We ran mBEEF on CdI3 (C2) (+2.4% biaxial strain in the (100) plane) and found that its theoretical band gap is 2.40 eV.
We ran DFT-HSE06 on cubic LiVPtZn (F-43m) (remark: doubtful: a missing or small moment may come from starting with too little spin, or none) and found that its enthalpy of formation is -0.44 eV atom⁻¹.
In the lab, LiNbO3 (R3c) shows a band gap of 4.19 eV (ultraviolet reflectivity). We ran r²SCAN+D3(BJ)-ATM on rhombohedral LiNbO₃ (R3m) and found that its theoretical band gap is 3.24 eV.
We ran WC on monoclinic MnPdSb₄ (P2/m) (up-up-down-down antiferromagnetic order) and found that its magnetic moment per atom is 0.00 μB per atom.
We ran DFT-PBEsol on 2H-CuCrO₂ (udud magnetic order) and found that its nearest-neighbor distance averaged over all atoms is 1.870 angstrom.
When tetragonal Ni₃FeS₄ (I-42m) is calculated with DFT-HSE06, the density of states N(E) averaged over approximately E_F ± 0.2 eV is 0.626 states/eV per atom.
We ran r²SCAN+SOC on cubic RhPtAgAl (F-43m) (external pressure of 5 GPa) and found that its density of states N(E) averaged over approximately E_F ± 0.2 eV is 0.576 states/eV per atom and its average Fermi velocity is 4.260 10⁵ m/s.
When rhombohedral CoSc₂O (R-3m) is calculated with DFT-PBEsol, the density of states N(E) averaged over approximately E_F ± 0.2 eV is 0.680 states/eV per atom and the average Fermi velocity is 3.121 10⁵ m/s.
We ran DFT-r2SCAN on tetragonal Ge₉Sn (I-4) (-0.8% isotropic strain within the (001) plane) and found that its strain energy per atom is 1.413 meV atom⁻¹ and its average in-plane normal stress (+ tensile, − compressive) is -1.040 GPa.
We ran DFT-HSE06 on tetragonal Ra₂Sr₂SiGe (P-4m2) and found that its enthalpy of formation is -0.33 eV atom⁻¹.
When WO2 (P21/c) at ambient pressure is measured, the volume is 11.09 Å³/atom (diffraction). We ran SCAN on rutile-type WO₂ (external pressure of 1.5 GPa) and found that its volume is 10.9 Å3/atom.
When monoclinic Ca₂Sn₄Se₃S₃ (P2/m) is calculated with HLE17, the electron effective mass is 0.28 mₑ.
We ran DFT-HSE06 on monoclinic YLuCu₂Te₄ (P2/m) and found that its theoretical band gap is 0.88 eV.
We ran SG4 on cubic KRuO₃ (Pm-3m) and found that its volume is 11.5 Å3/atom.
Measurements on MnPt3 (Pm-3m) find an ordered moment of 3.6 μB (Cu3Au type, for Mn, 77 K, atomically ordered). We ran WC on L12 MnPt₃ (Pm-3m) and found that its density of states N(E) averaged over approximately E_F ± 0.2 eV is 0.834 states/eV per atom, its average Fermi velocity is 3.801 10⁵ m/s, its spin polarization near E_F is 29.01 % and its largest local spin magnetic moment μ_spin is 3.612 μ_B.
We ran MACE-MPA-0 (machine-learned potential) on monoclinic Ru₃Pt₂Ni (C2/m) and found that its enthalpy of formation is 0.05 eV atom⁻¹.
When CuCo3Ni2 (Amm2) is calculated with DFT-PBEsol, the enthalpy of formation is 0.06 eV atom⁻¹.
We ran DFT-r2SCAN on CuAlSSe (I212121) (+1% biaxial strain in the (010) plane) and found that its theoretical E_g^dir is 1.829 eV.
We ran DFT-r2SCAN on Pb4SbAsBr2 (I-4m2) (+1.5% biaxial strain in the (001) plane) and found that its strain along the (001) plane normal is -0.732 %.
When a 2D form of ZnI₂ is calculated with DFT-r2SCAN, the IP is 6.43 eV.
We ran DFT-PBEsol on tetragonal CoPt₄Cu₃ (I4/mmm) and found that its volume is 13.2 Å3/atom.
When tetragonal YSc₂Pd₃ (P4/mmm) is calculated with LAK, the density of states N(E) averaged over approximately E_F ± 0.2 eV is 0.594 states/eV per atom.
As measured, Fe3Pt (Cu3Au (L1_2) type, ordered, Pm-3m) has a saturation moment per atom of 2.2 μB (extrapolated to 0 K, magnetization). We ran DFT-PBEsol on monoclinic Fe₃Pt (P2/m) and found that its magnetic moment per atom is 2.11 μB per atom.
We ran DFT-HSE06 on tetragonal V₂NbGa₂ (P4/mbm) and found that its theoretical band gap is 0.00 eV.